Simulation summary

Crystal, Space group, Case, experimental value, Functional, Result
trigonal TaSi3C4, P3m1, -, -, r2SCAN, DOS within ~0.4 eV of E_F 0.133 states/eV per atom
hexagonal Mg2Ni, P6222, -3% uniaxial strain along [0001], -, LDA, DOS within ~0.4 eV of E_F 0.428 states/eV per atom; total energy per atom referenced to zero strain 6.059 meV atom⁻¹; applied uniaxial stress (σ > 0 for tension) -4.037 GPa
hexagonal Zr2Fe3Ge, P63/mmc, (0001) plane strained biaxially by -3.6%, -, r2SCAN, DOS within ~0.4 eV of E_F 0.454 states/eV per atom; spin polarization near the Fermi level 4.26 %; max. atomic spin moment m_s 2.131 μ_B; total energy per atom referenced to zero strain 45.08 meV atom⁻¹; mean in-plane stress σ_∥ (positive = tensile) -14.27 GPa
tetragonal Fe13Co3, P4/mmm, -, -, PW91, DOS within ~0.4 eV of E_F 0.740 states/eV per atom; spin polarization near the Fermi level 7.22 %; max. atomic spin moment m_s 2.529 μ_B
NbW3S8, P-6m2, +1% uniaxial strain along [0001], -, RPBE, DOS within ~0.4 eV of E_F 0.188 states/eV per atom
4Hb-TaSe2, P63/mmc, "-3.6% biaxial strain in the (0001) plane, other dimensions held", -, PBE+D3(BJ), DOS within ~0.4 eV of E_F 0.488 states/eV per atom; total energy per atom referenced to zero strain 36.79 meV atom⁻¹; mean in-plane stress σ_∥ (positive = tensile) -8.497 GPa
Nb4C3Hf, P63/mmc, -3% biaxial strain in the (0001) plane, -, PBEsol, DOS within ~0.4 eV of E_F 0.517 states/eV per atom; total energy per atom referenced to zero strain 40.87 meV atom⁻¹; mean in-plane stress σ_∥ (positive = tensile) -16.51 GPa
monoclinic HfWO4, Pc, (010) plane strained biaxially by +1.6%, -, PBEsol, DOS within ~0.4 eV of E_F 0.383 states/eV per atom
trigonal Pt3Ir5Si4, P3m1, -, -, PBE, DOS within ~0.4 eV of E_F 0.495 states/eV per atom
trigonal Si3C2Ge, P3m1, pressurized to 20 GPa, -, GFN1-xTB (tight binding), DOS within ~0.4 eV of E_F 0.145 states/eV per atom
orthorhombic Ta2CN, Imm2, "Imm2 ordering, 62% unlike pairs", -, r2SCAN, DOS within ~0.4 eV of E_F 0.498 states/eV per atom
trigonal RhCo, P-3m1, uniaxially strained by +0.5% along [11-20], -, PBE, DOS within ~0.4 eV of E_F 1.248 states/eV per atom; max. atomic spin moment m_s 1.818 μ_B; total energy per atom referenced to zero strain 0.293 meV atom⁻¹; applied uniaxial stress (σ > 0 for tension) 1.535 GPa
CdSTe4, Pmn21, -, -, PBE, DOS within ~0.4 eV of E_F 0.547 states/eV per atom
Co, Fm-3m, spins alternating (001) planes, "Co (P63/mmc): plasma energy 3.97 eV (Drude fit by eye to infrared optical constants), product of resistivity and mean free path 12.2 10⁻¹⁶ Ω m² (film, by Fuchs' model, Fuchs-Sondheimer fit of resistivity against thickness); Co (cubic close-packed (fcc), nanocrystalline, Fm-3m): ordered moment 1.8 μB (film, 21.6 nm, for Co, 300 K, SQUID magnetometry)", PBE, DOS within ~0.4 eV of E_F 2.296 states/eV per atom; max. atomic spin moment m_s 0.000 μ_B; ħω_p (directional average) 7.852 eV; mean ρ_0 × λ over crystal directions 2.817 10⁻¹⁶ Ω m²; E − E(FM start) 178.2 meV per Co atom
trigonal Pb5Ge2Si5, P3m1, pressurized to 4 GPa, -, LDA, DOS within ~0.4 eV of E_F 0.349 states/eV per atom
monoclinic Nb2CN, Pm, (100) plane strained biaxially by -2%, -, PBEsol, DOS within ~0.4 eV of E_F 0.382 states/eV per atom; total energy per atom referenced to zero strain 16.48 meV atom⁻¹; mean in-plane stress σ_∥ (positive = tensile) -12.69 GPa